Simulation summary

Calculations on Os4Ni5 (I4/mmm) with PET-OMat-S (machine-learned potential) yield a softest optical mode frequency at q = 0 (negative if unstable) of 108.8 1/cm. With PET-OMat-S (machine-learned potential), we obtain for ordered Zn0.5Hg0.5S0.25Se0.75 (R3m) a softest optical mode frequency at q = 0 (negative if unstable) of 18.59 1/cm. Calculations on Ba4SbAsBr2 (I-4m2) with DFT (PBEsol) yield a softest optical mode frequency at q = 0 (negative if unstable) of 44.07 1/cm. With PET-OMat-S (machine-learned potential), we obtain for intermetallic MgTaPdAu (P4mm) a softest optical mode frequency at q = 0 (negative if unstable) of 79.25 1/cm. Calculations on the yttrium cobalt germanide Y3Co3Ge (Cmcm) with MACE-MPA-0 (machine-learned potential) yield a softest optical mode frequency at q = 0 (negative if unstable) of 56.85 1/cm. Calculations on Pd3Pt3Al8 (P2/m) with PET-OMat-S (machine-learned potential) yield a softest optical mode frequency at q = 0 (negative if unstable) of -41.54 1/cm. With r2SCAN meta-GGA, we obtain for ZrPo (P63/mmc) (+1% uniaxial strain along [1-100]) a softest optical mode frequency at q = 0 (negative if unstable) of 92.13 1/cm. Calculations on C38H40Cl6N6O2S2 (P-1) (under 2 GPa pressure) with PET-OMAD-S+D3(BJ) (machine-learned potential) yield a softest optical mode frequency at q = 0 (negative if unstable) of 35.23 1/cm. Calculations on intermetallic Ir3Au (I4/mmm) with MACE-MPA-0 (machine-learned potential) yield a softest optical mode frequency at q = 0 (negative if unstable) of 95.15 1/cm. Calculations on Ge2Si11C (Imm2) with PET-OMat-S (machine-learned potential) yield a softest optical mode frequency at q = 0 (negative if unstable) of 73.68 1/cm. With DFT (PBEsol), we obtain for the strontium copper gold antimonide Sr4CuAuSb2 (P4/mmm) a softest optical mode frequency at q = 0 (negative if unstable) of 40.06 1/cm. Calculations on PbSb2O6 (P-31m) (-0.75% uniaxial strain parallel to [1-100]) with DFT (PBEsol) yield a softest optical mode frequency at q = 0 (negative if unstable) of 75.72 1/cm, a relative permittivity εr (electronic contribution, averaged over directions) of 4.502 and a n∞ (orientational average) of 2.122. Measurements on unstrained PbSb2O6 (P-31m) find a refractive index of 1.92 (at 589 nm, along c, immersion in Cargille liquids).